Formula  Space group  Case  Method  Mean atomic volume [A^3/atom]  expt.
monoclinic SrLa$_{2}$TiO$_{6}$  C2/m  -  r2SCAN+D3(BJ)-ATM  14.4  -
rhombohedral Ta$_{2}$Fe$_{3}$Ni  R$\bar{3}$m  -  r2SCAN meta-GGA  13.0  -
HfO2  Pca21  -3% uniaxial strain along [001]  PET-MAD-S 1.6 (machine-learned potential)  10.9  unstrained HfO2 (P21/c): volume = 11.53 Å³/atom (diffraction)
Sr2CdO3  Imm2  -  HSE06 hybrid DFT  15.8  -
monoclinic CdIn$_{2}$Se$_{2}$Te$_{2}$  C2  -  GGA-PBEsol  31.5  -
cubic Li$_{3}$PS$_{4}$ (lithium orthothiophosphate)  P$\bar{4}$3m  -  SCAN+rVV10  25.9  -
monoclinic ScO$_{2}$ (scandium dioxide)  C2/m  under uniaxial strain of +3% in the [100] direction  GGA-PBEsol  10.5  -
Cu (copper)  -  under uniaxial strain of +2% in the [110] direction  MS-PBEl  11.5  unstrained Cu (Fm-3m): volume = 11.81 Å³/atom (diffraction)